SrLa4Pt4 (space group I4/m), (001) face
functional: r²SCAN
γ_surf: 0.6 J/m^2

CuHg2GaSe4 (space group I-42m)
functional: PBEsol
atomic volume: 25 Å³/atom

Co6GeSi (space group P4/mmm), dilute limit of Ni doping
functional: r²SCAN
V(cell with one Ni solute) − V(pristine cell): 1.2 Å3

wurtzite-derived Zn2PN3
functional: an optimally tuned hybrid (PBE-based, with a spin-orbit correction)
calculated E_g^dir − E_g (optimally tuned hybrid): 0.81 eV

Nb5Pd2 (space group Fmmm)
functional: r2SCAN+rVV10
atomic volume: 17 Å³/atom

Pd9ZnSb2 (space group P4/mmm), (113) face
functional: PBEsol
vacuum work function: 4.8 eV

ZnMo2Re2S8 (space group Imm2)
functional: G₀W₀@r2SCAN
calculated E_g,dir − E_g (G0W0, no excitonic effects): 0.08 eV

Gd4O4Se3 (space group Amm2)
functional: r²SCAN
atomic volume: 19 Å³/atom

Sr6CdSn(BO3)6 (space group R-3), (11-20) face
functional: r²SCAN
remark: about 2.3 eV more on a face of like energy
EA (semi-local DFT): 0.02 eV
E_vac − E_VBM (semilocal DFT): 4.46 eV

Hg3SeS2 (space group Cc)
functional: r2SCAN+rVV10
elastic shear modulus: 13 GPa
E-modulus: 36 GPa

MgRu2Si (space group Fm-3m)
functional: r²SCAN
elastic shear modulus: 94 GPa
E-modulus: 245 GPa

Y4Se3S2 (space group C2/m)
functional: r²SCAN
bulk modulus B: 60 GPa

MgZn4S5 (space group P3m1)
functional: r2SCAN+rVV10
atomic volume: 20 Å³/atom

BaSr3Ti4O12 (space group P4/mmm)
functional: r²SCAN
calculated E_g: 2.2 eV
lab value: Ba0.25Sr0.75TiO3 (alloy, Pm-3m): band gap = 3.4 eV (film, UV-vis spectrophotometry)

VP4 (vanadium tetraphosphide) (space group C2/c)
functional: r²SCAN
site magnetic moment (max.): 1.62 μ_B
saturation magnetisation μ_0M_s: 0.00 T
energy by which FM order is favored over the best competing order: -145 meV per magnetic atom

tetragonal CuRh2O4
functional: r²SCAN
site magnetic moment (max.): 0.43 μ_B
saturation magnetisation μ_0M_s: 0.15 T
absolute value of the spin polarization at E_F: 94 %
energy by which FM order is favored over the best competing order: 12 meV per magnetic atom
lab value: ordered moment = 0.56 μB (tetragonally distorted spinel, powder, for Cu, 4 K, neutron scattering)

Co4MnS8 (space group C2/m)
functional: r²SCAN
atomic volume: 16 Å³/atom

YRe2SiC (space group Cmcm)
functional: r²SCAN
crystal density: 10.75 g cm⁻³
signed distance to the hull of all other phases (positive above): -29 meV atom⁻¹
cohesive energy per atom: 6.84 eV/atom
density of states at the Fermi level: 0.43 per eV per atom

CuIn3P2Te2 (space group Fmm2)
functional: r²SCAN
formation energy per atom: -0.3 eV/atom

TiSnO4 (space group Cmmm), Va_Sn[0]
functional: r²SCAN
change in net spin moment caused by a single vacancy: 0.00 μ_B

LaAu (space group Cmcm), (101) face
functional: r²SCAN
γ_surf: 0.8 J/m^2

ErFe3Ge2 (space group P63/mmc)
functional: r²SCAN
mean E_vac for a set of vacancies: 1.31 eV

Ni8GeSi7 (space group P-1), (001) face, treated as non-magnetic
functional: r²SCAN
γ_surf: 1.9 J/m^2

CuBS2 (space group I-42d)
functional: an optimally tuned hybrid (PBE-based, with a spin-orbit correction)
calculated E_g^dir − E_g (optimally tuned hybrid): 0.00 eV

Mg5Te4Se (space group P3m1)
functional: DD-RSH-CAM
calculated band gap energy E_g from DD-RSH-CAM: 3.39 eV

Ce2Mo2C3 (space group C2/m)
functional: r²SCAN
atomic volume: 15 Å³/atom

Ba3Cr2O8 (space group R-3m)
functional: r2SCAN+rVV10
crystal density: 5.34 g cm⁻³
signed distance to the hull of all other phases (positive above): -40 meV atom⁻¹
cohesive energy per atom: 5.63 eV/atom
lab value: density = 5.25 g/cm³ (hexagonal, 298 K)

Ca2Zn6Ge3 (space group P-62m)
functional: r²SCAN
bulk modulus B: 68 GPa

FeSi-type TcSi, (211) face
functional: r²SCAN
γ_surf: 2.6 J/m^2

ErAgTe2 (space group P3m1)
functional: HSE06
atomic volume: 32 Å³/atom

Li3GdI3Br3 (space group Cm)
functional: r2SCAN+U, at the ground state's structure
estimated E_C − E_5d(Ce³⁺): 0.55 eV

PrPdHg (space group P-62m)
functional: r²SCAN
formation energy per atom: -0.8 eV/atom